Simulation summary

α-GeSe (space group No. 62), nanosheet, 1L by DFT-LDA -> EA 3.71 eV; vs observed: GeSe (Pnma): electron affinity 4.27 eV (ionisation energy less the band gap)